Computed values

Formula	Symmetry	Case	experimental value	Functional	Remark	Result
wurtzite ZnO doped with 8.33% Be on the cation sites	-	0 GPa, Zn44Be4O48 quasirandom supercell, single configuration	-	DFT-PBEsol	not checked against measurements	lattice constant a 3.182 Å; lattice constant c 5.139 Å
zb-ZnO:Ti with Ti on 2.08% of cation sites and compensating cation vacancies on 2.08%	-	0 GPa, Zn46TiO48 quasirandom supercell, single configuration	-	DFT-PBEsol	not checked against measurements	lattice constant a 4.551 Å
Sm-substituted polar orthorhombic Hf0.5Zr0.5O2 with Sm on 18.8% of cation sites and 4.69% of the O sites vacant to compensate it	-	0 GPa, Hf13Zr13Sm6O61 quasirandom supercell, single configuration	-	DFT (r2SCAN)	not checked against measurements; the polar phase is strongly distorted; a more distorted form of the stress-free polar phase is lower	lattice constant a 5.284 Å; lattice constant b 5.164 Å; lattice constant c 5.177 Å
rs-GaN with 25 cation% Dy	-	0 GPa, Ga36Dy12N48 quasirandom supercell, single configuration	-	DFT (LDA)	not checked against measurements	lattice constant a 4.438 Å
pyrite-type RhSe2	-	-	a = 5.982 Å (diffraction)	DFT (r2SCAN)	-	lattice constant a 6.050 Å
ZrSi2-type HfSi2	-	-	a = 3.677, b = 14.55, c = 3.649 Å (X-ray diffraction, on the paper's own axes)	DFT-PBEsol	-	lattice constant a 3.650 Å; lattice constant b 14.3532 Å; lattice constant c 3.6353 Å
wurtzite AlN with Sc on 27.1% of the cation sites	-	(0001) film at 0% biaxial strain, one quasi-random Al35Sc13N48 cell	-	DFT (LDA)	not checked against measurements	lattice constant a 3.211 Å; lattice constant c 4.947 Å
layered hexagonal AlN (constrained planar) with 25% of the cations replaced by Sc in complete columns along the c axis	-	Al36Sc12N48 supercell, zero stress	-	r²SCAN+rVV10	-	lattice constant a 3.384 Å; lattice constant c 4.283 Å
layered hexagonal (held flat) AlN with Lu on 16.7% of the cation sites	-	clamped to the wurtzite phase's (0001) plane at +1% biaxial strain, one quasi-random Al40Lu8N48 cell	-	DFT (LDA)	not checked against measurements	lattice constant a 3.220 Å; lattice constant c 4.443 Å
Gd- and Ta-codoped o-ZrO2 (Pca2₁), Gd at 3.12% and Ta at 3.12% of the cation sublattice	-	0 GPa, Zr30GdTaO64 quasirandom supercell, single configuration	-	DFT-PBEsol	not checked against measurements	lattice constant a 5.262 Å; lattice constant b 5.058 Å; lattice constant c 5.078 Å
Sb-substituted polar orthorhombic ZrO2 with Sb on 12.5% of cation sites and 3.12% of the O sites vacant to compensate it	-	0 GPa, Zr28Sb4O62 quasirandom supercell, single configuration	-	DFT (r2SCAN)	not checked against measurements	lattice constant a 5.365 Å; lattice constant b 5.105 Å; lattice constant c 5.130 Å
wurtzite GaN doped with 33.3% La on the cation sites	-	(0001) film, +3% biaxial strain, one Ga32La16N48 SQS	-	DFT (r2SCAN)	not checked against measurements	lattice constant a 3.548 Å; lattice constant c 5.372 Å
Sr-substituted polar orthorhombic ZrO2 with Sr on 6.25% of cation sites and 3.12% of the O sites vacant to compensate it	-	(001) film, 0% biaxial strain, one Zr30Sr2O62 SQS	-	DFT (LDA)	not checked against measurements	lattice constant a 5.233 Å; lattice constant b 5.022 Å; lattice constant c 5.081 Å
wurtzite AlN co-doped with Mg (25% of cation sites) and Ti (25% of cation sites)	-	0 GPa, Al24Mg12Ti12N48 quasirandom supercell, single configuration	-	hybrid DFT (HSE06)	not checked against measurements	lattice constant a 3.229 Å; lattice constant c 5.013 Å
AlB2-type VB2	-	-	a = 3, c = 3.05 Å (AlB2 type, approximate)	DFT (r2SCAN)	-	lattice constant a 2.985 Å; lattice constant c 3.013 Å
orthorhombic TiOsSi	Ima2	cell edges c, a, b in order of increasing length	-	DFT (r2SCAN)	-	lattice constant a 7.090 Å; lattice constant b 11.163 Å; lattice constant c 6.472 Å